First-principles data

crystal; symmetry; system; method; remark; result; experiment
NbMoRuCo intermetallic; Pmmm; -1.2% biaxial strain in the (001) plane; GGA-PBEsol; -; computed Eg 0.00 eV; -
cesium gallium oxide CsGaO₂; P4/mmm; -; rev-vdW-DF2; -; enthalpy of formation -1.38 eV per atom; -
Sr₂CuO₂Br₂; I4/mmm; +2.4% biaxial strain in the (100) plane; PBE+D3(BJ); -; "lattice parameter c 17.45 Å; density 5.075 g/cm3; average nearest-neighbor distance 2.480 Å; minimum first-shell distance around Sr 2.594 Å; longest Sr bond length in the first coordination shell 2.652 Å; relative change in the (100) interplanar spacing -1.360 %"; unstrained Sr2CuO2Br2 (I4/mmm): a = 3.991, c = 17.136 Å (diffraction)
AgCuHg intermetallic; Imma; -; GGA-PBEsol; -; "unit cell dimension a 5.066 Å; lattice parameter b 5.586 Å; lattice parameter c 7.138 Å; density 12.23 g/cm3; average nearest-neighbor distance 2.674 Å"; -
HfZrGe2O8; Pmm2; -; GGA-PBEsol; -; enthalpy of formation -2.42 eV per atom; -
fluorite cadmium fluoride; Fm-3m; +2% biaxial strain in the (111) plane; GGA-PBE; -; "strain energy Es 2.436 meV atom⁻¹; half-trace of the in-plane stress tensor (compression negative) 1.614 GPa"; -
WTiSSe₃; P3m1; -3% biaxial strain in the (0001) plane; r2SCAN+rVV10; -; density of states N(E) averaged over approximately EF ± 0.2 eV 0.186 states/eV per atom; -
HfSnO4; Imma; -; HSE06@PBE; -; computed minimum direct band gap 4.060 eV; -
CaGe₂SiS₅; Cm; -; GGA-PBEsol; doubtful: it includes the strain energy of another functional's geometry; enthalpy of formation -0.68 eV per atom; -
W2Se3Te; P3m1; -; HSE06@PBE; -; computed Eg 1.14 eV; -
palladium nickel silicide PdNiSi₂; Pmc2₁; +1% uniaxial strain along [001]; GGA-PBEsol; -; "density of states N(E) averaged over approximately EF ± 0.2 eV 0.281 states/eV per atom; axial stress under uniaxial loading (tensile positive) 2.007 GPa"; -
indium aluminum nitride In₅Al₂N₇; C2; -; GGA-PBEsol; -; computed Eg 0.54 eV; -
ScBiSe₂Te; R3m; -; PBE+D3(BJ); -; lowest zone-centre optic mode frequency (negative when imaginary) 44.62 cm^-1; -
dititanium carbide; Fd-3m; +0.8% biaxial strain in the (110) plane; PW91; -; density of states N(E) averaged over approximately EF ± 0.4 eV 0.539 states/eV per atom; -
TiWRuCu intermetallic; P4mm; -; LAK; doubtful: it includes the strain energy of another functional's geometry; enthalpy of formation 0.07 eV per atom; -
sodium lanthanum hafnium oxide NaLaHf₂O₆; Amm2; at 6 GPa; GGA-PBE; -; effective mass of electrons 0.98 m₀; -